| crystal | symmetry | system | method | result | lab value |
|---|---|---|---|---|---|
| beta-SrCN2 | R-3m | - | HSE06+D3 | a-axis length 3.931 Å; c 15.021 Å | a = 3.973, c = 15.028 Å (293 K, diffraction) |
| niobium pentabromide | P1̄, triclinic | on the r2SCAN+rVV10 structure | G0W0@PBE | calculated minimum direct band gap 3.06 eV | - |
| Bi₆Cu₃S₁₀I | Pnma, orthorhombic | on the r2SCAN structure | LAK | calculated E_gap 0.93 eV | - |
| wurtzite copper(I) hydride | - | - | SCAN | a-axis length 2.819 Å; c 4.517 Å | a = 2.89, c = 4.61 Å (wurtzite, X-ray and neutron diffraction) |